Task: estimate the MACE-MPA-0 (machine-learned potential) result for monoclinic GeSeSnTe (Cc, #9).
Answer: average volume per atom 29 Å3/atom

Q: What does GGA-PBEsol give for the (001) surface of Ti2NbPd8 (C2/m) (6.0 Å film)?
A: The γ_surf is 2.0 J/m^2.

Q: What does r²SCAN give for Mn_Mg (4-fold site) in hexagonal Mg2Mo3O8 (P63mc, #186) (1 in 4) (remark: doubtful: this method may have relaxed the cell to another structure than the given one)?
A: The highest spin magnetic moment among all atomic sites is 4.067 Bohr magnetons.

Q: What does HSE give for Hf3ZrN3 (R3m)?
A: The mean density of states in a window of roughly ±0.4 eV centred on EF is 0.366 states/eV per atom.

Q: What does SCAN+rVV10 give for the (111) surface of Rh6Al2B (Fm-3m) (18.0 Å film)?
A: The mean density of states in a window of roughly ±0.2 eV centred on EF is 0.651 states/eV per atom.

Task: estimate the r²SCAN result for rhombohedral As9In8Lu (R3m, #160) (far pair).
Answer: pairwise interaction energy ΔE_int (positive = repulsive) -0.017 eV

Q: What does GGA-PBEsol give for neutral Pd_i in rhombohedral F6PdZr (R-3, #148) (32-atom cell)?
A: The max. displacement of host atoms is 0.913 Å.

Q: What does r²SCAN give for a neutral Y vacancy (site 2 of 3) in Y5RuIn4 (P4/mmm) (40-atom cell)?
A: The mean density of states in a window of roughly ±0.4 eV centred on EF is 0.549 states/eV per atom.

Task: estimate the HSEsol result for a two-dimensional (2D) nanosheet of h-boron nitride (5 layers).
Answer: calculated Eg 5.5 eV
As measured, BN (hexagonal, trilayer, P63/mmc) has a band gap of 6.2 eV (few layers, doped, 3 layers, 4.7 K, scanning tunnelling spectroscopy).

Task: estimate the PBEsol+DMFT result for Sn_Ge in D03 Fe3Ge (1 in 8).
Answer: maximum long-time d-shell magnetic moment in the paramagnetic phase 2.421 Bohr magnetons and maximum equal-time d-shell moment 2.657 Bohr magnetons

Task: estimate the r2SCAN+rVV10 result for a two-dimensional (2D) nanosheet of trigonal BeCl6SbTl (P3, #143) (2 layers).
Answer: energy of cleavage 0.5 J/m^2

Q: What does HSE give for V substituting for Sn in PdSnF6 (R-3) (1 in 4)?
A: The highest spin magnetic moment among all atomic sites is 1.635 Bohr magnetons.

Task: estimate the HSEsol result for a neutral Sn vacancy (site 1 of 2) in MgFeSn2O6 (R3) (40-atom cell).
Answer: net spin magnetic moment per cell 20 Bohr magnetons and highest spin magnetic moment among all atomic sites 4.147 Bohr magnetons

Q: What does r²SCAN give for tetragonal cobalt distannide (I4/mcm, #140)?
A: The mean density of states in a window of roughly ±0.4 eV centred on EF is 0.510 states/eV per atom.

Task: estimate the r²SCAN result for the (11-20) face of trigonal Cl6InNiRb (P312, #149) (12.7 Å film).
Answer: ionization potential 7.0 eV

Q: What does PET-OMat-S (machine-learned potential) give for the (10-10) surface of HfCoAl (P-62m) (17.7 Å film)?
A: The γ_surf is 2.0 J/m^2.